Cs2KNp2O7 (P21) by r2SCAN → minimum Np–O interatomic distance 1.91 Å, minimum K–O interatomic distance 2.99 Å, minimum Cs–O interatomic distance 3.09 Å
Sr2Pd3AuSn4 (P-4m2, no. 115), gold-197 Mössbauer spectra by r2SCAN → QS(Au) 0.44 mm/s, main component V_zz of the EFG tensor at Au 4.19 ×10²¹ V/m², asymmetry parameter of the electric field gradient at Au 0.00
tetragonal CsAuCl3 perovskite (I4/mmm), on the r2SCAN+rVV10 structure by an optimally tuned hybrid with spin-orbit coupling → computed E_g 1.16 eV
VMn2CoIr2Ga2 (P-4m2) by r2SCAN + SOC → orbital magnetic moment of cobalt with spins along [110] 0.024 μ_B
α-Al2O3 (R-3c), Cl on O's site next to Hf on Al's site by HSE06 (remark: the host may rearrange around Cl_O–Hf_Al(-2); the host may rearrange around Cl_O–Hf_Al(-3); some electrons of Cl_O–Hf_Al(-3) may be the host's own; a lower state of Cl_O–Hf_Al(-3) may be missing) → (−2/−3) triple acceptor level above the valence band 8.00 eV, (−2/−3) triple acceptor level below the conduction band 0.12 eV
F-43m BP(100) on Fm-3m PbTe(100) by r2SCAN+rVV10 with HSE06 band edges (remark: this method missed its lab check) → band offset CBM(BP) − CBM(PbTe) 1.41 eV
NbV2Au2 (I4/mmm, no. 139) by r2SCAN + SOC → Au orbital moment for magnetization along the c axis 0.004 μ_B
SrNiIrB2 (I-4m2, no. 119) by r2SCAN → main component V_zz of the EFG tensor at Ir 19.2 ×10²¹ V/m², asymmetry parameter of the electric field gradient at Ir 0.00, magnitude of e²qQ/h at the Ir site 380 MHz, frequency of the uppermost Ir NQR line 190 MHz
B1 lithium chloride by LAK → sound velocity, longitudinal 5.63 km/s, shear sound velocity 3.30 km/s, T_Debye 422 K [experiment: longitudinal speed of sound 5.26 km/s (298 K), transverse speed of sound 3.046 km/s (rock salt, 295 K, Hill average of measured single-crystal constants, ultrasonic pulse), Debye temperature 422 K]
Ca3BN3 (P4/mmm, no. 123), native B interstitial (B_{i}), in the growth that favours it most by r2SCAN with HSE06 band edges (remark: further charges may be stable) → formation energy at the VBM for charge state +3 -1.43 eV, formation energy at the VBM for charge state +2 -0.28 eV
Ca4Ir2Zn3 (C2/m), 193Ir Mössbauer spectrum by r2SCAN → QS(Ir) 3.19 mm/s, main component V_zz of the EFG tensor at Ir 19.5 ×10²¹ V/m², asymmetry parameter of the electric field gradient at Ir 0.61
YWB4 (Pbam, no. 55), vacant B site (VB), site 4h at 0.21 0.81 0.5 by HSE06 (remark: further charges may be stable) → (+1/0) donor level above the valence band 0.15 eV, (+1/0) donor level below the conduction band 0.27 eV
NaLiCoCl4 (C2, no. 5) by r2SCAN+U+rVV10 → magnetic moment 0.00 μB per atom
ScP2S6 (R3, no. 146) by r2SCAN+rVV10 → √⟨u_c²⟩ of Sc at 298 K 0.133 Å, √⟨u_⊥c²⟩ of Sc at 298 K 0.109 Å, √⟨u_c²⟩ of P at 298 K 0.117 Å, √⟨u_⊥c²⟩ of P at 298 K 0.105 Å, √⟨u_c²⟩ of S at 298 K 0.137 Å, √⟨u_⊥c²⟩ of S at 298 K 0.124 Å
Zr2OsPtBi2 (I-42d, no. 122) by r2SCAN → magnitude of e²qQ/h at the Os site 19.7 MHz, frequency of the uppermost Os NQR line 9.84 MHz
Ti2Pd3 (Cmcm, no. 63), neutral vacant Ti site (VTi), Ti-rich by r2SCAN (remark: ends as Pd on Ti's site beside a vacancy of Pd) → energy of formation 2.00 eV